crystal & space group & case & functional & remark & result & lab value \\
\hline
ordered Sn$_{0.25}$Ge$_{0.75}$Se$_{0.5}$Te$_{0.5}$ & Pm & - & rev-vdW-DF2 & doubtful: the gap is so narrow that the bands may be inverted & harmonic mean of the directional hole effective masses 0.241 m_0 & - \\
ordered Hf$_{0.5}$Ti$_{0.5}$O$_{2}$ & P2$_{1}$/m & - & DFT-PBEsol & doubtful & harmonic mean of the directional hole effective masses 1.575 m_0 & - \\
CuAlCl$_{4}$ & P2/m & - & PBE+D4 & doubtful & harmonic mean of the directional hole effective masses 4.331 m_0 & - \\
ordered Zn$_{2}$Ge$_{0.5}$Si$_{0.5}$O$_{4}$ & I-4 & - & DFT-PBEsol & doubtful & harmonic mean of the directional hole effective masses 2.782 m_0 & - \\
Pb$_{2}$ScTaO$_{6}$ & P4/mmm & at a pressure of 8 GPa & DFT-PBE & doubtful & harmonic mean of the directional hole effective masses 0.485 m_0 & - \\
YLuO$_{3}$ & P-3m1 & - & DFT-PBEsol & - & harmonic mean of the directional hole effective masses 0.869 m_0 & - \\
Zr$_{3}$Si$_{3}$N$_{8}$ & P31c & - & MS2 & - & harmonic mean of the directional hole effective masses 1.132 m_0 & - \\
buetschliite (K$_{2}$CaC$_{2}$O$_{6}$) & - & ε$_{biax}$ = +3% in the (0001) plane, all other strains zero & DFT (r2SCAN) & doubtful & harmonic mean of the directional hole effective masses 2.566 m_0 & - \\
GeTe & - & free-standing 2D crystal & rev-vdW-DF2 & - & harmonic mean of the directional hole effective masses 0.153 m_0 & - \\
CsLiZnF$_{4}$ & P4/mmm & at a pressure of 4 GPa & PBE+D3 & - & harmonic mean of the directional hole effective masses 1.429 m_0 & - \\
β-tridymite SiO$_{2}$ & - & -1.6% biaxial strain parallel to (10-10) & GLLB-SC & doubtful & harmonic mean of the directional hole effective masses 1.695 m_0 & - \\
ordered Cd$_{0.25}$Hg$_{0.25}$Zn$_{0.5}$Te & R3m & +2.25% biaxial strain parallel to (0001) & DFT-PBEsol & doubtful: the gap is so narrow that the bands may be inverted & harmonic mean of the directional hole effective masses 0.068 m_0 & - \\
ordered In$_{0.5}$Ga$_{0.5}$Se$_{0.5}$Te$_{0.5}$ & - & free-standing 2D crystal, biaxial strain ε$_{∥}$ = +2.4% & DFT-PBEsol & - & harmonic mean of the directional hole effective masses 0.200 m_0; total energy per atom referenced to zero strain 7.778 meV atom⁻¹; mean in-plane stress (σ$_{xx}$ + σ$_{yy}$)/2 (negative in compression) 1.439 N/m & - \\
H$_{2}$Mg$_{2}$SiO$_{5}$ & Imm2 & - & DFT-PBEsol & - & harmonic mean of the directional hole effective masses 6.708 m_0 & - \\
ordered Ba$_{0.5}$Sr$_{0.5}$Hf$_{0.5}$Ti$_{0.5}$O$_{3}$ & Pmmm & - & DFT (r2SCAN) & - & harmonic mean of the directional hole effective masses 1.234 m_0 & - \\
InGaAlP3 & Cm & at 4 GPa & PBEsol+D3(BJ) & - & harmonic mean of the directional hole effective masses 0.276 m_0 & - \\
Sr$_{2}$CaHf$_{2}$O$_{7}$ & I4mm & at a pressure of 3 GPa & DFT (r2SCAN) & - & harmonic mean of the directional hole effective masses 1.383 m_0 & - \\
YSc2AlN4 & Cm & +1.5% biaxial strain in the (100) plane & r2SCAN+rVV10 & - & harmonic mean of the directional hole effective masses 0.468 m_0 & - \\
NbVO$_{5}$ & Cm & ε$_{biax}$ = -3.6% in the (001) plane, all other strains zero & DFT-PBEsol & doubtful & harmonic mean of the directional hole effective masses 1.966 m_0 & - \\
ordered Ba$_{0.5}$Ca$_{0.5}$Mg$_{2}$P$_{2}$ & P2/m & +3% biaxial strain parallel to (100) & DFT (r2SCAN) & - & harmonic mean of the directional hole effective masses 0.380 m_0; ⟨σ$_{∥}$⟩ (tension positive) 3.507 GPa & - \\
SrGeO$_{3}$ & R32 & at a pressure of 20 GPa & DFT (LDA) & - & harmonic mean of the directional hole effective masses 1.984 m_0 & - \\
GeSiO4 & P21 & +3% uniaxial strain along [100], other dimensions held & DFT-PBE & doubtful & harmonic mean of the directional hole effective masses 2.886 m_0 & - \\
Pb$_{2}$ZrSnO$_{6}$ & P4mm & - & RPBE & doubtful & harmonic mean of the directional hole effective masses 0.789 m_0 & - \\
ordered GeS$_{0.125}$Se$_{0.875}$ & Cm & -2.25% [010] uniaxial strain & DFT (LDA) & doubtful & harmonic mean of the directional hole effective masses 0.413 m_0 & - \\
YNbO$_{4}$ & P-4m2 & at a pressure of 4 GPa & DFT (LDA) & - & harmonic mean of the directional hole effective masses 1.272 m_0 & - \\
ZrTi3O8 & Cm & at 20 GPa & DFT (r2SCAN) & - & harmonic mean of the directional hole effective masses 0.845 m_0 & - \\
AlBN$_{2}$ & Cm & - & PW91 & doubtful & harmonic mean of the directional hole effective masses 0.961 m_0 & - \\
RbAgO & I4/mmm & -0.5% biaxial strain parallel to (001) & DFT-PBE & doubtful & harmonic mean of the directional hole effective masses 3.613 m_0 & - \\
2H-WSe$_{2}$ & - & -0.5% biaxial strain parallel to (0001) & DFT (LDA) & - & harmonic mean of the directional hole effective masses 0.882 m_0; total energy per atom referenced to zero strain 0.753 meV atom⁻¹; ⟨σ$_{∥}$⟩ (tension positive) -1.249 GPa & WSe2 (1H monolayer, P63/mmc): hole mass 0.42 m_e (monolayer, doped, scanning SET compressibility) \\
ZnHfP$_{2}$ & R3m & at a pressure of 1 GPa & DFT-PBE & - & harmonic mean of the directional hole effective masses 0.578 m_0 & - \\
ordered Ga$_{0.5}$Al$_{0.5}$P$_{0.875}$As$_{0.125}$ & P3m1 & +1% [0001] uniaxial strain & PBE+D3(BJ) & - & harmonic mean of the directional hole effective masses 0.286 m_0 & - \\
CsSb$_{2}$Se$_{4}$ & P-1 & +3% biaxial strain parallel to (001) & DFT (r2SCAN) & - & harmonic mean of the directional hole effective masses 0.707 m_0 & - \\